Calculated properties

intermetallic Ni2Ga3 (space group P-3m1), (0001) in-plane biaxial strain of +2%; r2SCAN; density of states within about 0.2 eV of the Fermi level: 0.275 states/eV per atom; Drude plasma energy (mean over directions): 5.407 eV; Drude plasma energy (in the basal plane): 5.794 eV; Drude plasma energy (along c): 4.536 eV; resistivity times mean free path, ρλ (mean over directions): 13.69 10⁻¹⁶ Ω m²; resistivity times mean free path, ρλ (in the basal plane): 12.02 10⁻¹⁶ Ω m²
intermetallic YGa2 (space group P6/mmm); r2SCAN; density of states within about 0.2 eV of the Fermi level: 0.354 states/eV per atom; mean Fermi velocity: 6.856 10⁵ m/s; Drude plasma energy (mean over directions): 4.781 eV; Drude plasma energy (in the basal plane): 5.043 eV; Drude plasma energy (along c): 4.211 eV; resistivity times mean free path, ρλ (mean over directions): 15.55 10⁻¹⁶ Ω m²
B2 CuPd, (110) in-plane biaxial strain of +3%; LDA (remark: doubtful); density of states within about 0.2 eV of the Fermi level: 0.669 states/eV per atom
B2 VRu (space group Pm-3m), +3.6% shear strain between [001] and [110]; r2SCAN; density of states within about 0.2 eV of the Fermi level: 1.494 states/eV per atom; mean Fermi velocity: 3.207 10⁵ m/s; Drude plasma energy (mean over directions): 6.015 eV; resistivity times mean free path, ρλ (mean over directions): 5.114 10⁻¹⁶ Ω m²; energy relative to the unstrained cell: 6.131 meV/atom; shear stress: 3.893 GPa
RhTe (rhodium telluride) (space group P6_3/mmc); PBEsol; density of states within about 0.2 eV of the Fermi level: 0.612 states/eV per atom; mean Fermi velocity: 5.675 10⁵ m/s; Drude plasma energy (mean over directions): 5.848 eV; Drude plasma energy (in the basal plane): 5.453 eV; Drude plasma energy (along c): 6.566 eV; resistivity times mean free path, ρλ (mean over directions): 9.947 10⁻¹⁶ Ω m²
intermetallic TiTaRhAl (space group P4mm); LDA+SOC; density of states within about 0.2 eV of the Fermi level: 0.648 states/eV per atom; mean Fermi velocity: 2.883 10⁵ m/s
body-centered cubic Rb, (001) in-plane biaxial strain of +0.8%; r2SCAN; density of states within about 0.2 eV of the Fermi level: 0.825 states/eV per atom; mean Fermi velocity: 8.181 10⁵ m/s; Drude plasma energy (mean over directions): 3.814 eV; Drude plasma energy (in the basal plane): 3.818 eV; Drude plasma energy (along c): 3.808 eV; resistivity times mean free path, ρλ (mean over directions): 26.54 10⁻¹⁶ Ω m²; vs measured: unstrained Rb (Im-3m): plasma energy 3.65 eV (from optical plasma edge, core polarisation neglected)
L21 GaNi2Sc; r2SCAN; density of states within about 0.2 eV of the Fermi level: 0.575 states/eV per atom; mean Fermi velocity: 4.910 10⁵ m/s
InGaP2 (space group P4/mmm); PBEsol; density of states within about 0.2 eV of the Fermi level: 0.545 states/eV per atom
intermetallic NbWMoNi (space group F-43m); LDA; density of states within about 0.2 eV of the Fermi level: 1.222 states/eV per atom; mean Fermi velocity: 2.657 10⁵ m/s; shear modulus (Hill average): 43.94 GPa; Young's modulus (Hill average): 124.9 GPa; elastic constant C11: 279.8 GPa; elastic constant C12: 255.4 GPa
AlB2-type NbB2, +1% strain along the [0001] axis, no transverse cell relaxation; WC; density of states within about 0.2 eV of the Fermi level: 0.343 states/eV per atom; mean Fermi velocity: 8.200 10⁵ m/s; energy relative to the unstrained cell: 1.289 meV/atom; uniaxial stress, positive in tension: 4.606 GPa
Hg2S (mercury sulfide) (space group Pn-3m); PW91 (remark: doubtful); density of states within about 0.2 eV of the Fermi level: 0.696 states/eV per atom
Sn2O (tin oxide) (space group P-3m1); PBEsol; density of states within about 0.2 eV of the Fermi level: 0.431 states/eV per atom; mean Fermi velocity: 9.191 10⁵ m/s; Drude plasma energy (mean over directions): 7.731 eV; Drude plasma energy (in the basal plane): 8.416 eV; Drude plasma energy (along c): 6.136 eV; resistivity times mean free path, ρλ (mean over directions): 8.672 10⁻¹⁶ Ω m²
L12 ScPt3 (space group Pm-3m); PBEsol; density of states within about 0.2 eV of the Fermi level: 0.672 states/eV per atom; mean Fermi velocity: 3.925 10⁵ m/s; Drude plasma energy (mean over directions): 4.893 eV; resistivity times mean free path, ρλ (mean over directions): 10.22 10⁻¹⁶ Ω m²
HfNbN2 (hafnium niobium nitride) (space group P-6m2); PW91; density of states within about 0.2 eV of the Fermi level: 0.339 states/eV per atom; mean Fermi velocity: 4.646 10⁵ m/s
famatinite Cu3SbS4, under +0.75% shear between [110] and [001]; r2SCAN; density of states within about 0.2 eV of the Fermi level: 0.140 states/eV per atom; energy relative to the unstrained cell: 0.144 meV/atom; shear stress: 0.317 GPa
intermetallic Ta3Ni (space group Pm-3m); LDA; density of states within about 0.2 eV of the Fermi level: 1.180 states/eV per atom; mean Fermi velocity: 3.656 10⁵ m/s
NbSiAs (space group P4/nmm); PBEsol; density of states within about 0.2 eV of the Fermi level: 0.196 states/eV per atom; Drude plasma energy (mean over directions): 2.051 eV; Drude plasma energy (in the basal plane): 2.133 eV; Drude plasma energy (along c): 1.877 eV; resistivity times mean free path, ρλ (mean over directions): 49.15 10⁻¹⁶ Ω m²; resistivity times mean free path, ρλ (in the basal plane): 44.13 10⁻¹⁶ Ω m²
intermetallic AgAl (space group P2_13), same cell size and shape as PdAl; optB86b-vdW; density of states within about 0.2 eV of the Fermi level: 0.241 states/eV per atom
fluorite-type Ga2Pt; r2SCAN; density of states within about 0.2 eV of the Fermi level: 0.351 states/eV per atom; mean Fermi velocity: 11.45 10⁵ m/s
rock-salt YSb (space group Fm-3m), same cell size and shape as LaSb; RPBE; density of states within about 0.2 eV of the Fermi level: 0.122 states/eV per atom
α-Ti (space group P63/mmc); LDA; density of states within about 0.2 eV of the Fermi level: 1.048 states/eV per atom
intermetallic HfOs (space group Pm-3m); PBEsol; density of states within about 0.2 eV of the Fermi level: 0.144 states/eV per atom; shear modulus (Hill average): 126.8 GPa; Young's modulus (Hill average): 324.6 GPa; elastic constant C11: 444.3 GPa; elastic constant C12: 146.2 GPa; elastic constant C44: 113.8 GPa
bcc Sn (space group Im-3m); PBE; density of states within about 0.2 eV of the Fermi level: 0.599 states/eV per atom; mean Fermi velocity: 14.30 10⁵ m/s; energy relative to the diamond structure: 85.97 meV/atom
hcp Zn, +3.6% strain along the [11-20] axis, no transverse cell relaxation; rev-vdW-DF2; density of states within about 0.2 eV of the Fermi level: 0.215 states/eV per atom; mean Fermi velocity: 13.50 10⁵ m/s; uniaxial stress, positive in tension: 4.944 GPa
WTaGe2Si2 (space group P4/mmm); optB88-vdW; density of states within about 0.2 eV of the Fermi level: 0.269 states/eV per atom
LiAlGe (lithium aluminum germanide) (space group P4/nmm); PBEsol (remark: doubtful); density of states within about 0.2 eV of the Fermi level: 0.177 states/eV per atom
hcp Sc; PBEsol; density of states within about 0.2 eV of the Fermi level: 1.935 states/eV per atom; mean Fermi velocity: 2.390 10⁵ m/s; shear modulus (Hill average): 34.23 GPa; Young's modulus (Hill average): 85.73 GPa; elastic constant C11: 107.0 GPa; elastic constant C12: 39.26 GPa; vs measured: shear modulus 29.1 GPa (CRC handbook value), Young's modulus 79 GPa, C11 99.3 GPa (α, hcp, 300 K), C12 45.7 GPa (α, close-packed hexagonal, single crystal, 300 K)
NbSb2 (space group C2/m); PBEsol; density of states within about 0.2 eV of the Fermi level: 0.159 states/eV per atom; shear modulus (Hill average): 76.41 GPa; Young's modulus (Hill average): 185.7 GPa; Poisson's ratio (Hill average): 0.215; longitudinal speed of sound in a polycrystal: 5.005 km/s; transverse speed of sound in a polycrystal: 3.015 km/s
HfNbC2 (space group R-3m); r2SCAN; density of states within about 0.2 eV of the Fermi level: 0.306 states/eV per atom; mean Fermi velocity: 6.671 10⁵ m/s; Drude plasma energy (mean over directions): 5.838 eV; Drude plasma energy (in the basal plane): 5.774 eV; Drude plasma energy (along c): 5.962 eV; resistivity times mean free path, ρλ (mean over directions): 10.65 10⁻¹⁶ Ω m²
AuIn2 (space group Fm-3m), +2% uniaxial strain along [110]; PBE; density of states within about 0.2 eV of the Fermi level: 0.350 states/eV per atom; mean Fermi velocity: 11.36 10⁵ m/s; energy relative to the unstrained cell: 1.222 meV/atom; uniaxial stress, positive in tension: 0.940 GPa
A15 AlMo3 (space group Pm-3n), under 6 GPa pressure; AM05; density of states within about 0.2 eV of the Fermi level: 0.402 states/eV per atom